Simulation summary

When TaMoS<sub>4</sub> (Pm, no. 6) is calculated with r2SCAN+D4, the bulk modulus B<sub>0</sub> is 52 GPa. We ran DFT-LDA on Hf<sub>3</sub>Fe<sub>2</sub>Si<sub>3</sub> (Cmcm, no. 63) and found that its mean energy for a set of vacant lattice sites is 2.23 eV. When LuAlB4 (Cmmm) is calculated with r2SCAN meta-GGA, the surface energy of the most stable facet and termination is 1.65 J m⁻² and the WF of the most easily formed facet in its most stable termination is 3.78 eV. We ran r2SCAN meta-GGA on a (110)-oriented surface of K<sub>3</sub>Pt<sub>4</sub>In<sub>4</sub> (I-43m, no. 217) (remark: perhaps lowered by a distortion) and found that its γ<sub>surf</sub> is 0.64 J m⁻². We ran r2SCAN meta-GGA on MnCo<sub>2</sub>Al<sub>4</sub> (I4/mmm, no. 139) and found that its magnetization M is 0.19 μB/atom. When Sc<sub>3</sub>HgN (Pm-3m, no. 221) is calculated with r2SCAN meta-GGA, the E<sub>form</sub> is -1.24 eV per atom. When Co<sub>3</sub>Sn<sub>5</sub>Ge (C2/m, no. 12) is calculated with r2SCAN meta-GGA, the volume is 20.6 Å3/atom. When ScCl (Fm-3m) (no spin) is calculated with r2SCAN meta-GGA, the E<sub>form</sub> is -1.07 eV per atom. We ran r2SCAN+rVV10 on Ba<sub>3</sub>Bi<sub>5</sub> (Cmcm, no. 63) and found that its E<sub>form</sub> is -0.80 eV per atom. Experimentally, the (0001) surface of Re (P63/mmc) has a work function of 5.15 eV ((0001) face). We ran r2SCAN+rVV10 on a (0001)-oriented surface of hexagonal close-packed Re and found that its E<sub>vac</sub> − E<sub>F</sub> is 5.09 eV. When a (131)-oriented surface of Pb<sub>6</sub>Se<sub>5</sub> (C2/m, no. 12) is calculated with r2SCAN+rVV10, the γ<sub>surf</sub> is 0.29 J m⁻². We ran G0W0@r2SCAN (with r2SCAN's spin-orbit coupling added) on PbTi3O7 (P21/m) and found that its theoretical smallest direct gap from G0W0 with spin-orbit coupling is 4.08 eV and its theoretical minimum direct gap minus fundamental gap from G0W0 with spin-orbit coupling is 0.37 eV. When ordered InAs<sub>0.25</sub>P<sub>0.75</sub> (Amm2, no. 38) is calculated with r2SCAN+rVV10, the crystal density is 4.98 g/cc, the energy relative to competing phases is 4 meV per atom and the cohesive energy per atom is 3.39 eV per atom. When a (110)-oriented surface of NaAlSe<sub>2</sub> (I4/mcm, no. 140) is calculated with r2SCAN+rVV10 (remark: about 2.1 eV more on a face of like energy), the electron affinity at the semilocal level is 1.29 eV and the semi-local DFT ionization potential (IP) is 4.30 eV. We ran r2SCAN meta-GGA on Ta<sub>2</sub>WB<sub>2</sub> (P4/mbm, no. 127) and found that its crystal density is 15.49 g/cc, its energy relative to competing phases is -24 meV per atom, its cohesive energy per atom is 7.98 eV per atom and its DOS at the Fermi level is 0.19 per eV per atom. We ran r2SCAN with independent particles and HSE06's gap on BaSr2O3 (P-3m1) (gap: HSE06, wavelength: 589, thickness: 500) and found that its polarization anisotropy of the absorption onset is 0.02 eV, its optical absorption coefficient α at 589 nm is 0.00 per μm, its theoretical maximum solar cell efficiency for a film 500 nm thick is 0.0 %, its independent-particle electronic dielectric constant is 3.49 and its Abbe number (ν<sub>d</sub>) is 31.6.